Q: What does r2SCAN give for tetragonal iron diantimonide (FeSb2) [I4/mcm]?
A: The shear modulus of elasticity is 28 GPa and the Young's modulus (Y) is 76 GPa.

Q: What does r2SCAN give for monoclinic rubidium tantalum vanadium oxide Rb6Ta5V5O28 [Pm]?
A: The shear modulus of elasticity is 57 GPa and the Young's modulus (Y) is 144 GPa.

Task: estimate the r²SCAN+rVV10 result for monoclinic GeSi11C12 [Pm].
Answer: shear modulus of elasticity 198 GPa and Young's modulus (Y) 460 GPa

Task: estimate the r2SCAN result for tetragonal silver copper gallium sulfide Ag2CuGaS4 [I-42m].
Answer: shear modulus of elasticity 16 GPa and Young's modulus (Y) 46 GPa

Q: What does r2SCAN give for BiMg2ScO6 [R3]?
A: The shear modulus of elasticity is 86 GPa and the Young's modulus (Y) is 216 GPa.

Task: estimate the r²SCAN+rVV10 result for Cs2Pt(TeO3)Cl2 [P-1].
Answer: shear modulus of elasticity 8 GPa and Young's modulus (Y) 21 GPa

Task: estimate the r2SCAN result for tetragonal intermetallic Zr3Ni [I-42m].
Answer: shear modulus of elasticity 17 GPa and Young's modulus (Y) 50 GPa

Q: What does r²SCAN+D4 give for monoclinic lithium zirconium iridium telluride Li3Zr2Ir4Te12 [P2/m]?
A: The shear modulus of elasticity is 30 GPa and the Young's modulus (Y) is 75 GPa.

Q: What does r²SCAN+rVV10 give for orthorhombic sodium aluminum telluride NaAlTe2 [Pna21]?
A: The shear modulus of elasticity is 11 GPa and the Young's modulus (Y) is 27 GPa.

Task: estimate the r2SCAN result for YSb5O14 [P21].
Answer: shear modulus of elasticity 85 GPa and Young's modulus (Y) 214 GPa

Task: estimate the r²SCAN+rVV10 result for tetragonal Ba4SbTe2Br [I4/mmm].
Answer: shear modulus of elasticity 17 GPa and Young's modulus (Y) 43 GPa

Task: estimate the r2SCAN result for rhombohedral In2SeS2 [R3m].
Answer: shear modulus of elasticity 14 GPa and Young's modulus (Y) 36 GPa

Q: What does r²SCAN+rVV10 give for orthorhombic KGe3P3 [Pnma]?
A: The shear modulus of elasticity is 17 GPa and the Young's modulus (Y) is 39 GPa.

Task: estimate the r2SCAN result for tetragonal magnesium cadmium manganese telluride MgCd2MnTe4 [I-4].
Answer: shear modulus of elasticity 14 GPa and Young's modulus (Y) 36 GPa

Task: estimate the r2SCAN result for orthorhombic titanium difluoride (TiF2) [Pnma].
Answer: shear modulus of elasticity 10 GPa and Young's modulus (Y) 28 GPa

Task: estimate the r2SCAN result for monoclinic gold scandium tungsten oxide AuScW2O8 [C2/c].
Answer: shear modulus of elasticity 48 GPa and Young's modulus (Y) 122 GPa

Task: estimate the r2SCAN result for cubic lead vanadium oxide PbV2O7 [Pa-3].
Answer: shear modulus of elasticity 21 GPa and Young's modulus (Y) 56 GPa

Task: estimate the r2SCAN result for Re3C2 [R-3m].
Answer: shear modulus of elasticity 284 GPa and Young's modulus (Y) 697 GPa

Q: What does r2SCAN give for tetragonal zirconium tin telluride ZrSnTe [P4/nmm]?
A: The shear modulus of elasticity is 57 GPa and the Young's modulus (Y) is 141 GPa.

Q: What does r2SCAN give for monoclinic titanium oxide Ti9O17 [Cm]?
A: The shear modulus of elasticity is 70 GPa and the Young's modulus (Y) is 187 GPa.

Task: estimate the r2SCAN result for Zr3TaMo4C8 [P63/mmc].
Answer: shear modulus of elasticity 193 GPa and Young's modulus (Y) 479 GPa

Q: What does r²SCAN+rVV10 give for trigonal intermetallic RePt2 [P-3m1]?
A: The shear modulus of elasticity is 119 GPa and the Young's modulus (Y) is 317 GPa.

Q: What does r2SCAN give for tetragonal cesium thorium iridium germanide CsThIr4Ge4 [P4mm]?
A: The shear modulus of elasticity is 22 GPa and the Young's modulus (Y) is 58 GPa.

Q: What does r²SCAN+rVV10 give for hexagonal barium oxide (BaO) [P63/mmc]?
A: The shear modulus of elasticity is 32 GPa and the Young's modulus (Y) is 84 GPa.
When BaO (Fm-3m) is measured, the shear modulus is 35.4 GPa.